Calculated properties

Calculations on Y3MnNi8 [No. 160] with DFT-r2SCAN yield a ρ of 7.63 g/cm³, a ΔE vs. competing phases of 14 meV/atom, an E_coh per atom of 4.73 eV atom⁻¹ and a Fermi-level density of states of 0.58 per eV per atom.
Calculations on YBiO3 [No. 129] with DD-r2SCANH with spin-orbit coupling yield a smallest vertical gap relative to the band gap E_g, both from DD-r2SCANH of 0.15 eV.
With DFT-r2SCAN, we obtain for β1-NiZn a ρ of 8.90 g/cm³, a ΔE vs. competing phases of -51 meV/atom, an E_coh per atom of 3.29 eV atom⁻¹ and a Fermi-level density of states of 0.27 per eV per atom.
Calculations on Cu2BeTiSe4 [P-42m] (temperature: 300) with Boltzmann equation in PET-MAD, on a structure that the potential relaxed and DFT didn't yield an orientationally averaged κ_ph at T = 300 K from the BTE with MLIP force constants of 5.81 W m-1 K-1, a κ_L along the highest-κ_L direction (BTE, MLIP, 300 K) of 6.87 W m-1 K-1, a MLIP-BTE phonon thermal conductivity at 300 K, minimised over all directions of 5.28 W m-1 K-1, a max-to-min anisotropy ratio of the phonon thermal conductivity at 300 K from BTE calculations with a machine-learned force field of 1.30, an average isotopically pure lattice thermal conductivity at 300 K (BTE, machine-learning potential) of 5.95 W m-1 K-1 and a MLIP-predicted mean relative line width of the phonon modes at 300 K from the Peierls-Boltzmann equation of 1.42 %.
With DFT-r2SCAN, we obtain for YZr2N3 [I4/mmm] a ρ of 6.75 g/cm³, a ΔE vs. competing phases of 48 meV/atom, an E_coh per atom of 6.90 eV atom⁻¹ and a Fermi-level density of states of 0.25 per eV per atom.
Calculations on Pt13V8O42 [C2/m] with r2SCAN+U yield a ρ of 8.71 g/cm³ and a ΔE vs. competing phases of 42 meV/atom.
With DFT-HSE06, we obtain for Cu2ZnSnSe4 [No. 121] a calculated E_g of 0.7 eV. Experimentally, Cu2ZnSnSe4 (tetragonal (kesterite or stannite), I-4) has a band gap of 0.95 eV (300 K, spectroscopic ellipsometry).
With r2SCAN+rVV10, we obtain for Ni2WMoSe4Cl4 [No. 187] a modulus of rigidity of 25 GPa and a Young's modulus E of 63 GPa.
Calculations on Ge3Te2Cl6 [P-1] with r2SCAN+rVV10 yield a ΔE_f of -0.8 eV atom⁻¹.
Calculations on ScZrPd6 [No. 123] (spin-orbit: if heavy) with phonons alone in r2SCAN, at 300 K yield an intrinsic (phonon-limited) resistivity ρ_e-ph at T = 300 K (r²SCAN plus SOC correction, if any) of 6.74 uOhm cm and an electron MFP at 300 K (r²SCAN, incl. SOC correction if any) of 37.9 nm.
Calculations on KCoO2 [No. 166] (temperature: 300, grain: 20) with r2SCAN+U yield a largest principal value of the r2SCAN+U BTE lattice thermal conductivity tensor at 300 K of 41.20 W m-1 K-1, a r2SCAN+U BTE mean phonon thermal conductivity at 300 K neglecting phonon-isotope scattering of 33.55 W m-1 K-1, a r2SCAN+U BTE 4ph share of heat-carrying phonon scattering at T = 300 K of 13.0 %, a MFP above which phonons contribute half of κ_L at 300 K from the Boltzmann transport equation with r²SCAN+U of 30.5 nm, a BTE-calculated LTC along the a axis at 300 K using r2SCAN+U of 41.20 W m-1 K-1 and a b-axis κ_L at 300 K from the phonon BTE with r2SCAN+U of 41.20 W m-1 K-1.
With DFT-HSE06, we obtain for AlBAs2 [I-42d] a net spin moment of 0.0 μB/atom.
With DFT-r2SCAN, we obtain for Bi5GaF6 [R32] a net spin moment of 0.0 μB/atom.
With r2SCAN+U, we obtain for perovskite CaMoO3 a modulus of rigidity of 83 GPa and a Young's modulus E of 216 GPa.
With r2SCAN+U, we obtain for Ni4VO4(PO4)F2 [No. 14] a ρ of 4.49 g/cm³ and a ΔE vs. competing phases of 43 meV/atom.
Calculations on Ba4PtBi2 [No. 122] with r2SCAN+rVV10 yield a volume per atom of 39 Å³ per atom.
Calculations on rutile SnO2 [No. 136] with DFT-HSE06 yield a ΔE_f of -1.7 eV atom⁻¹. Experiment gives it a formation enthalpy of -580.8 kJ/mol (298 K, combustion calorimetry).
Calculations on Sr4Cu2O7 [No. 127] with r2SCAN+U yield a volume per atom of 14 Å³ per atom.
Calculations on PtIr2O6 [No. 136] with r2SCAN, intrinsic part, bands filled at 300 K yield an intrinsic spin Hall conductivity calculated with r²SCAN of 67 ħ/e S/cm and an unconventional spin Hall conductivity (r²SCAN, spin polarisation along the spin flow) of 91 ħ/e S/cm.
With ensemble Monte Carlo (on r2SCAN's valleys corrected by HSE06), we obtain for GaP (bands: hse06, direction: fastest, kelvin: 300, field: 100, length: 50) a μ_e along the field (Monte Carlo) of 370 cm²/Vs.
With rev-vdW-DF2, we obtain for B2OS2 [No. 160] a ΔE_f of -1.1 eV atom⁻¹.
Calculations on stannite CuZn2GaSe4 [No. 121] with DFT-r2SCAN yield a volume per atom of 22 Å³ per atom.
Calculations on Rh2TeO6 [No. 58] with DFT-r2SCAN yield a ΔE_f of -1.0 eV atom⁻¹.
With DFT-r2SCAN, we obtain for CaNi2Cu2Al [Cmmm] a room-temperature resistivity of 11 uOhm cm.
Calculations on Cu26OTe20 [Pm] with DFT-r2SCAN yield a net spin moment of 0.0 μB/atom.
Calculations on Ca4HoAl15 [R-3m] with DFT-r2SCAN yield a modulus of rigidity of 63 GPa and a Young's modulus E of 144 GPa.
With DFT-r2SCAN, we obtain for Cu9Al3Ge [No. 215] a product of bulk resistivity and electron mean free path of 24.3 10⁻¹⁶ Ω m², a (ρλ)_min (best transport axis) of 24.3 10⁻¹⁶ Ω m², a highest ρλ among the transport axes of 24.3 10⁻¹⁶ Ω m² and a transport spin polarisation P_t (negative for minority spin) of 0.00 %.
With DFT-HSE06, we obtain for Al4As2S3 [No. 1] a calculated E_g of 3.0 eV.
Calculations on BeSnP2 [I-42d] with DFT-HSE06 yield a calculated smallest direct gap of 1.73 eV and a calculated fundamental gap including spin–orbit effects of 1.58 eV.
Calculations on GaAl3As4 [P-43m] (temperature: 300) with Boltzmann equation in r2SCAN yield a lattice thermal conductivity (κ_xx + κ_yy + κ_zz)/3 at 300 K in r2SCAN of 48.6 W m-1 K-1, a minimum principal component of κ_ph(300 K) from the BTE at the r²SCAN level of 48.58 W m-1 K-1, an anisotropy factor κ_lat(max)/κ_lat(min) at T = 300 K from the BTE with the r2SCAN meta-GGA of 1.00, a mean relative spectral width of the phonon modes at 300 K from Boltzmann transport theory at the r²SCAN level of 0.30 % and a Wigner coherence term as a fraction of the total lattice thermal conductivity at 300 K (r2SCAN, Boltzmann transport) of 1.00 %.
Calculations on VTc4Si3 [No. 140] (spin-orbit: if heavy) with DFT-r2SCAN yield a logarithmic average phonon frequency ω_log in r2SCAN, including any spin-orbit correction of 16.1 meV, a clean-limit London penetration depth (r2SCAN, with any spin-orbit correction) of 103 nm, a ξ_0 (clean limit, r2SCAN + any SOC correction) of 5 nm, a r2SCAN pairing gap variation over the Fermi surface, with spin-orbit correction if any of 39 % and an electron–phonon coupling constant times mean square phonon energy (r2SCAN, including any spin–orbit correction) of 569 meV².
Calculations on LiSnBi3 [P21/m] with r2SCAN+rVV10 yield a ΔE_f of -0.1 eV atom⁻¹.